Computed values

formula	space group	system	theory	remark	result	lab value
rhombohedral Ga5N2As3	R3m, no. 160	lattice fixed to that of Ga5N2P3	DFT-r2SCAN	-	density of states within about 0.2 eV of the Fermi energy 0.053 states/eV per atom	-
hexagonal Ga2Pt3Sr	P6/mmm, no. 191	-	MS1	-	density of states within about 0.2 eV of the Fermi energy 0.258 states/eV per atom	-
BaLaAu2Sn2	P-3m1	+0.5% uniaxial strain along [0001]	DFT (LDA)	-	density of states within about 0.2 eV of the Fermi energy 0.626 states/eV per atom	-
FeV	Pm-3m	-3% biaxial strain in the (001) plane	HLE17	doubtful	density of states within about 0.2 eV of the Fermi energy 1.077 states/eV per atom; ⟨v_F⟩ 3.984 10⁵ m/s; highest spin magnetic moment among all atomic sites 2.430 Bohr magnetons	unstrained FeV (CsCl type, ordered, Pm-3m): ordered moment 1.14 μB (for Fe, approximate, derived from sublattice moments of 80% ordered sample)
cubic ZnCuLiMg	F-43m, no. 216	-	DFT (LDA)	-	density of states within about 0.2 eV of the Fermi energy 0.298 states/eV per atom; ⟨v_F⟩ 10.91 10⁵ m/s	-
cubic Co8N	Fm-3m, no. 225	[001], [110] shear strain component = +1.5%	DFT-r2SCAN	-	density of states within about 0.2 eV of the Fermi energy 0.765 states/eV per atom; spin polarization near E_F -68.10 %; highest spin magnetic moment among all atomic sites 2.090 Bohr magnetons; energy relative to the unstrained structure 0.883 meV/atom; shearing stress (τ) 1.847 GPa	-
hexagonal Ag3Pt2La	P6/mmm, no. 191	-	HSE03+SOC	-	density of states within about 0.2 eV of the Fermi energy 0.286 states/eV per atom	-
tetragonal InAgAu	P4/nmm, no. 129	-	WC	-	density of states within about 0.2 eV of the Fermi energy 0.341 states/eV per atom	-
tetragonal Ru4GeSi	P4/mmm, no. 123	-	DFT-PBEsol	-	density of states within about 0.2 eV of the Fermi energy 1.282 states/eV per atom	-
tetragonal GaInZrTi	P4mm, no. 99	-	DFT-HSE06	-	density of states within about 0.2 eV of the Fermi energy 0.454 states/eV per atom; ⟨v_F⟩ 4.999 10⁵ m/s	-
CaTiN2	R-3m	-	DFT-PBEsol	-	density of states within about 0.2 eV of the Fermi energy 0.031 states/eV per atom; arithmetic mean of the Voigt and Reuss shear moduli 143.0 GPa; modulus of elasticity (Hill average) 343.6 GPa; elastic stiffness constant C11 377.6 GPa; elastic stiffness constant C12 99.77 GPa; elastic stiffness constant C13 88.91 GPa	-
Hf3Zn2In	P4/mmm	+1% uniaxial strain along [001]	optB88-vdW	-	density of states within about 0.2 eV of the Fermi energy 0.766 states/eV per atom	-
Heusler MnCo2Si	Fm-3m	+1.5% biaxial strain in the (110) plane	v2-sregTM	-	density of states within about 0.2 eV of the Fermi energy 0.319 states/eV per atom; ⟨v_F⟩ 4.934 10⁵ m/s; spin polarization near E_F 99.95 %; highest spin magnetic moment among all atomic sites 2.991 Bohr magnetons	unstrained MnCo2Si (Heusler, Fm-3m): ordered moment 3.57 μB (for Mn)
LaRu2As2	I4/mmm	-	r2SCAN+rVV10	-	density of states within about 0.2 eV of the Fermi energy 0.473 states/eV per atom	-
orthorhombic RhMo	Cmmm, no. 65	lattice fixed to that of VRh	optB88-vdW	-	density of states within about 0.2 eV of the Fermi energy 0.893 states/eV per atom; ⟨v_F⟩ 3.526 10⁵ m/s	-
IrNiCu	I4mm	at 10 GPa	DFT-PBEsol	-	density of states within about 0.2 eV of the Fermi energy 1.246 states/eV per atom; ⟨v_F⟩ 2.752 10⁵ m/s	-
orthorhombic RhNiMg4	Cmmm, no. 65	biaxially strained by -2% in the (010) plane	DFT-r2SCAN	-	density of states within about 0.2 eV of the Fermi energy 0.354 states/eV per atom; energy relative to the unstrained structure 5.523 meV/atom; direction-averaged in-plane stress σ_ip (positive for tension) -2.736 GPa	-
cubic ZnCuAuTa	F-43m, no. 216	-	WC	-	density of states within about 0.2 eV of the Fermi energy 0.456 states/eV per atom; ⟨v_F⟩ 4.603 10⁵ m/s	-
ThCr2Si2-type Ni2BaAs2	-	-	DFT-r2SCAN	-	density of states within about 0.2 eV of the Fermi energy 0.711 states/eV per atom; intraband plasma frequency ω_p (isotropic average) 4.566 eV; bare in-plane plasma frequency ω_p,ab 5.237 eV; Drude ħω_p (c-axis component) 2.772 eV; ρ_0λ averaged over transport directions 11.71 10⁻¹⁶ Ω m²; in-plane ρλ product 9.000 10⁻¹⁶ Ω m²	plasma energy 4.67 eV (single crystal, in the basal plane, 300 K, reflectance), plasma energy 4.33 eV (roughly, in the basal plane, from the sum rule up to 7,500 cm⁻¹, at 300 K, by optical reflectance, on a single crystal)
cubic AgPtTa6	Pm-3, no. 200	-	DFT-r2SCAN	doubtful: the average over energy may be far from the value at the Fermi level itself, and can even change the other way	density of states within about 0.2 eV of the Fermi energy 1.061 states/eV per atom	-
tetragonal ZnAgCuPt	P4mm, no. 99	-	DFT-HSE06	-	density of states within about 0.2 eV of the Fermi energy 0.223 states/eV per atom; ⟨v_F⟩ 11.61 10⁵ m/s; arithmetic mean of the Voigt and Reuss shear moduli 45.11 GPa; modulus of elasticity (Hill average) 121.2 GPa; elastic stiffness constant C11 196.4 GPa; elastic stiffness constant C12 83.94 GPa	-
monoclinic AlZnPd3Ca	P2/m, no. 10	lattice fixed to that of CaNi3ZnAl	DFT-r2SCAN	-	density of states within about 0.2 eV of the Fermi energy 0.357 states/eV per atom	-
ZrTi2W	P4/mmm	-	HISS	-	density of states within about 0.2 eV of the Fermi energy 1.189 states/eV per atom; ⟨v_F⟩ 3.410 10⁵ m/s	-
Co3In2Ge2	Immm	-	DFT-HSE06	-	density of states within about 0.2 eV of the Fermi energy 0.249 states/eV per atom	-
HfCuSn	P63mc	-	DFT-HSE06	-	density of states within about 0.2 eV of the Fermi energy 0.233 states/eV per atom	-
PdB	I4/mmm	-	DFT-PBEsol	-	density of states within about 0.2 eV of the Fermi energy 0.236 states/eV per atom; ⟨v_F⟩ 4.984 10⁵ m/s; intraband plasma frequency ω_p (isotropic average) 3.881 eV; bare in-plane plasma frequency ω_p,ab 4.344 eV; Drude ħω_p (c-axis component) 2.728 eV; ρ_0λ averaged over transport directions 22.80 10⁻¹⁶ Ω m²	-
TaRuNiAl	F-43m	-	DFT-HSE06	doubtful: the average over energy may be far from the value at the Fermi level itself, and can even change the other way	density of states within about 0.2 eV of the Fermi energy 0.568 states/eV per atom	-
tetragonal Zn2PtY3	P4/mmm, no. 123	-	DFT-r2SCAN	-	density of states within about 0.2 eV of the Fermi energy 0.578 states/eV per atom; intraband plasma frequency ω_p (isotropic average) 4.083 eV; bare in-plane plasma frequency ω_p,ab 4.389 eV; Drude ħω_p (c-axis component) 3.389 eV; ρ_0λ averaged over transport directions 14.63 10⁻¹⁶ Ω m²; in-plane ρλ product 12.99 10⁻¹⁶ Ω m²	-
Sc4PdNi2Cu	R-3m	+1.5% shear strain between [0001] and [1-100]	rev-vdW-DF2	-	density of states within about 0.2 eV of the Fermi energy 0.683 states/eV per atom	-
tetragonal Au2Ni4MnMgN2	I4/mmm, no. 139	biaxially strained by -2% in the (100) plane	DFT-HSE06	not the ground state	density of states within about 0.2 eV of the Fermi energy 0.145 states/eV per atom; spin polarization near E_F -19.39 %; highest spin magnetic moment among all atomic sites 3.433 Bohr magnetons	-
MgSc2Hf	P4/mmm	-	vdW-DF3-opt2	-	density of states within about 0.2 eV of the Fermi energy 1.120 states/eV per atom; ⟨v_F⟩ 2.071 10⁵ m/s	-
tetragonal CuSr2	I4/mmm, no. 139	lattice fixed to that of Sr2Au	r2SCAN+SOC	doubtful	density of states within about 0.2 eV of the Fermi energy 0.905 states/eV per atom; ⟨v_F⟩ 4.224 10⁵ m/s	-